First-principles data

crystal & symmetry & method & result & experiment \\
\hline
LiNbO3-type zinc tin trioxide & No. 161 & the RPA on the volume (on r2SCAN's orbitals) & volume by the RPA 11.17 Å³ per atom & - \\
diiron trioxide & No. 12 & harmonic phonons (r2SCAN+U+rVV10, with PBEsol+U's Born charges) & lowest optical phonon at Γ (negative if imaginary) by r2SCAN+U 96 cm⁻¹; highest phonon at Γ without the LO shift by r2SCAN+U 572 cm⁻¹; lowest phonon among the waves that double the cell (negative if imaginary) by r2SCAN+U -66 cm⁻¹; most imaginary phonon (negative, or 0 if there is none) by r2SCAN+U -66 cm⁻¹; top of the phonon spectrum by r2SCAN+U 707 cm⁻¹ & Fe2O3 (corundum-type alpha, R-3c): highest zone-centre phonon = 610 cm⁻¹ (powder, Raman spectroscopy) \\
BaGa2GeTe5 & I4/mmm & r2SCAN meta-GGA & magnetic moment 0.0 μB per atom & - \\
Bi$_{2}$IrSe$_{5}$ & No. 12 & HSE06+D3 & formation energy -0.4 eV per atom & - \\